DFT results

compound  space group  system  theory  remark  result  experiment
Na$_{5}$Ni$_{2}$Sn$_{5}$As$_{6}$  P3m1, trigonal  -  r²SCAN, from the Fermi surface  -  ⟨ω$_{p}$⟩ 2.17 eV  -
LaBiO$_{2}$Te  Cmcm, orthorhombic  -  an optimally tuned hybrid with spin-orbit coupling  -  calculated E$_{g}$ 1.78 eV  -
CsHBrCl  Ima2  -  r²SCAN+rVV10  -  net magnetic moment μ 0.00 μ_B/atom  -
AcMgTl$_{2}$  Fm$\bar{3}$m, cubic  -  r²SCAN  -  enthalpy of formation -0.34 eV atom⁻¹  -
MnTiO$_{4}$  P$\bar{4}$2$_{1}$m, tetragonal  -  r²SCAN+U  -  mass density 4.68 g/cm3  -
vacancy-ordered double perovskite rubidium hexaiodoplatinate  -  -  HSEsol  -  calculated E$_{g}$ 1.11 eV  optical gap = 1.33 eV (powder)
Tl2WO4  Fd-3m  -  r²SCANh  -  calculated E$_{g}$ 2.61 eV  -
K2SiAs2  Ibam  -  r²SCAN+rVV10  -  modulus of rigidity (G) 12 GPa; Young's modulus 31 GPa  -
TlCl$_{3}$ (thallium(III) chloride)  C2/m, monoclinic  -  r²SCAN+rVV10  -  mass density 4.66 g/cm3; E$_{compound}$ − E$_{competing}$ phases -95 meV/atom; atomisation energy per atom 2.51 eV atom⁻¹  density = 4.7 g/cm³ (298 K), cohesive energy = 2.23 eV per atom (heats of formation)
AcICl$_{3}$  P2$_{1}$, monoclinic  -  r²SCAN+rVV10  -  mass density 4.76 g/cm3; atomisation energy per atom 4.17 eV atom⁻¹  -
HgBeCrF$_{4}$  P4/n, tetragonal  -  r²SCAN+rVV10  -  enthalpy of formation -2.62 eV atom⁻¹  -
KCuH$_{2}$  C2/c, monoclinic  -  r²SCAN  -  cell volume per atom 15.8 Å^3/atom  -
Li$_{5}$Mg$_{3}$N$_{4}$  P$\bar{4}$3m, cubic  -  r²SCAN  -  cell volume per atom 10.1 Å^3/atom  -
Zn$_{4}$TlAs$_{3}$  Amm2, orthorhombic  -  HSE06  -  calculated E$_{g}$ 0.39 eV  -
NaErSe$_{2}$  R$\bar{3}$m, rhombohedral  -  r²SCAN+rVV10  4f moments left out  net magnetic moment μ 0.00 μ_B/atom  -
LiCl·6H$_{2}$O  P$\bar{1}$, triclinic  -  r²SCAN+D3  -  net magnetic moment μ 0.00 μ_B/atom  -
Mg$_{4}$Mn$_{2}$GeO$_{8}$  I4/mmm, tetragonal  -  r²SCAN  -  largest altermagnetic band splitting 0.32 eV; average altermagnetic spin splitting 0.077 eV; energy of the lowest non-altermagnetic order relative to the lowest altermagnetic order 23.8 meV per magnetic atom  -
RbNpO4  Amm2  -  PBE  -  enthalpy of formation -2.44 eV atom⁻¹  -
LuCdGa  P6$_{3}$mc, hexagonal  -  r²SCAN  -  mass density 9.31 g/cm3; E$_{compound}$ − E$_{competing}$ phases 36 meV/atom; atomisation energy per atom 3.23 eV atom⁻¹; electronic density of states at the Fermi level N(E$_{F}$) 0.14 per eV per atom  -
MgCoNi  P3m1, trigonal  -  r²SCAN  -  net magnetic moment μ 0.66 μ_B/atom  -
Na$_{3}$Mn$_{2}$Cl$_{8}$  C2/c, monoclinic  -  HSE06  -  calculated E$_{g}$ 1.39 eV  -
BaAg$_{2}$SnS$_{4}$  I222, orthorhombic  -  HSE06  -  net magnetic moment μ 0.00 μ_B/atom  -
LuHf$_{2}$TaO$_{8}$  Fmm2, orthorhombic  -  r²SCAN  -  ion-clamped dielectric constant (r²SCAN) 4.60  -
UW$_{4}$C$_{4}$  I4/m, tetragonal  -  r²SCAN  -  mass density 15.32 g/cm3; E$_{compound}$ − E$_{competing}$ phases 83 meV/atom; atomisation energy per atom 7.70 eV atom⁻¹; electronic density of states at the Fermi level N(E$_{F}$) 0.49 per eV per atom  -
CsAu$_{5}$Se$_{3}$  Pmma, orthorhombic  -  PBE  -  net magnetic moment μ 0.00 μ_B/atom  -
Rb$_{2}$KFeF$_{5}$  Ima2, orthorhombic  -  r²SCAN+U  -  calculated smallest direct gap 2.86 eV  -
Ru$_{2}$CoSn  Fm$\bar{3}$m, cubic  -  r²SCAN  -  enthalpy of formation 0.10 eV atom⁻¹  -
LiTi$_{4}$MnBi$_{2}$  I4/mcm, tetragonal  -  r²SCAN  -  enthalpy of formation -0.30 eV atom⁻¹  -
Hf2NbCo3  P-3m1  -  r²SCAN  -  bulk modulus K 166 GPa  -
PbBiO$_{2}$Br (lead bismuth oxybromide)  P4/mmm, tetragonal  gap: HSE06, wavelength: 589, thickness: 500  r²SCAN+rVV10 with independent particles and HSE06's gap, where absorption reaches 1 per μm  by direct transitions alone, 1.88 eV above the indirect gap  photon energy at α = 1 × 10⁴ cm⁻¹ 3.28 eV  -
LiNi$_{2}$P$_{2}$  I4/mmm, tetragonal  -  r²SCAN  -  mass density 4.85 g/cm3; E$_{compound}$ − E$_{competing}$ phases -10 meV/atom; atomisation energy per atom 4.18 eV atom⁻¹; electronic density of states at the Fermi level N(E$_{F}$) 0.48 per eV per atom  -
Ti2SnB  R-3m  -  BEEF-vdW  -  net magnetic moment μ 0.00 μ_B/atom  -